Q: What does DFT (PBEsol) give for dinickel boride in P-62m?
A: The K_0 is 276 GPa.
As measured, Ni2B (I4/mcm) has a bulk modulus of 236.8 GPa (powder, high-pressure X-ray diffraction).

Q: What does MACE-MPA-0 (machine-learned potential) give for CuCoWTi in Pmmm (+2% uniaxial strain along [001]) (remark: without LO-TO splitting)?
A: The maximum zone-center phonon frequency (no LO-TO splitting) is 264 cm^-1.

Task: estimate the HSE06+BSE result for alpha-silver aluminate.
Answer: binding energy of the lowest Q = 0 exciton 0.414 eV, energy of the lowest optically active exciton 3.911 eV and 589 nm refractive index with excitonic contributions included 2.471

Task: estimate the TM result for W3N in P6322.
Answer: mean density of states in a window of roughly ±0.2 eV centred on E_F 0.509 states/eV per atom

Task: estimate the r2SCAN meta-GGA result for AlLa3O in Pm-3m (+2.25% shear strain between [110] and [001]) (remark: without LO-TO splitting).
Answer: maximum zone-center phonon frequency (no LO-TO splitting) 353 cm^-1

Q: What does HSE06 hybrid DFT give for W2GeP in P4mm (remark: without LO-TO splitting)?
A: The maximum zone-center phonon frequency (no LO-TO splitting) is 334 cm^-1.

Task: estimate the rev-vdW-DF2 result for ordered In0.75Ga0.25Se0.5S0.5 in R3m (+2% biaxial strain in the (0001) plane).
Answer: energy difference ΔE with respect to the unstrained lattice 5.395 meV/atom and average in-plane normal stress (+ tensile, − compressive) 1.592 GPa

Task: estimate the DFT (PBEsol) result for SnVTi2 in P4/mmm (on the lattice of Ti2TaSn).
Answer: ρ_0λ within the basal plane 14.65 10⁻¹⁶ Ω m² and c-axis resistivity–mean free path product 10.83 10⁻¹⁶ Ω m²

Q: What does evGW0@PBEsol give for Cd3BeS4 in I-42m?
A: The calculated lowest direct bandgap is 2.646 eV.

Q: What does HSE06 hybrid DFT give for WO3 in P-421m (+0.75% biaxial strain in the (001) plane)?
A: The calculated band gap is 2.76 eV.
Experimentally, unstrained WO3 (P21/c) has a band gap of 2.8 eV (approximate).

Q: What does vdW-DF-cx give for GeBi2Te4 in R-3m (-3.6% uniaxial strain along [1-100], other dimensions held)?
A: The calculated band gap is 0.39 eV.
Experimentally, unstrained GeBi2Te4 (R-3m) has a band gap of 0.2 eV.

Task: estimate the r2SCAN+rVV10 result for ordered Ga1.5Al0.5NAs in R3m.
Answer: mean density of states in a window of roughly ±0.2 eV centred on E_F 0.108 states/eV per atom

Q: What does MACE-MPA-0 (machine-learned potential) give for HfTa2Si3C6 in P3m1?
A: The c44 is 29.28 GPa and the ν_H is 0.355.

Task: estimate the HSE12 result for AlPd2Y in P63/mmc (at 6 GPa).
Answer: volume 17.8 A^3/atom

Task: estimate the r2SCAN meta-GGA result for Co4Ru2ScZrC2 in I4/mmm.
Answer: calculated band gap 0.00 eV

Q: What does DFT-LDA give for InAgMgSi in Cm?
A: The mean density of states in a window of roughly ±0.2 eV centred on E_F is 0.339 states/eV per atom and the Fermi velocity averaged over the Fermi surface is 6.330 10⁵ m/s.

Task: estimate the PET-MAD-S 1.6 (machine-learned potential) result for TaBe2 in P6/mmm.
Answer: volume 11.2 A^3/atom

Q: What does HSE06 hybrid DFT give for Sc2SbBi in P63/mmc (at 1.5 GPa)?
A: The min. optical phonon freq. at Γ (imag. as negative) is 59.98 cm^-1.

Task: estimate the r2SCAN meta-GGA result for RuAs4 in P-1.
Answer: volume 19.0 A^3/atom

Task: estimate the r2SCAN meta-GGA result for GaIrTiZn in F-43m.
Answer: formation energy -0.59 eV per atom

Task: estimate the PET-MAD-S 1.6 (machine-learned potential) result for InGa2P3 in Cmc21 (+2.4% biaxial strain in the (100) plane).
Answer: energy difference ΔE with respect to the unstrained lattice 12.27 meV/atom and average in-plane normal stress (+ tensile, − compressive) 3.641 GPa

Q: What does r2SCAN+D3(BJ)-ATM give for ordered AlSe0.5S0.5 in P3m1?
A: The calculated lowest direct bandgap is 2.765 eV.

Q: What does MACE-MPA-0 (machine-learned potential) give for Sn2Cu2Mg in C2/m?
A: The formation energy is -0.03 eV per atom.

Q: What does PET-OMAD-S (machine-learned potential) give for HgP2 in I4122 (remark: without LO-TO splitting)?
A: The maximum zone-center phonon frequency (no LO-TO splitting) is 451 cm^-1.